CeCuSb2 (P4/nmm): theory against experiment

### Lattice constant c
| source | value | notes |
|---|---|---|
| DFT (PBEsol) | 9.617 Å | calculated |
| lab | 10.233 Å | tetragonal ZrCuSi2-type, single crystal |

### Lattice constant a
| source | value | notes |
|---|---|---|
| DFT (PBEsol) | 4.331 Å | calculated |
| lab | 4.337 Å | tetragonal ZrCuSi2-type, single crystal |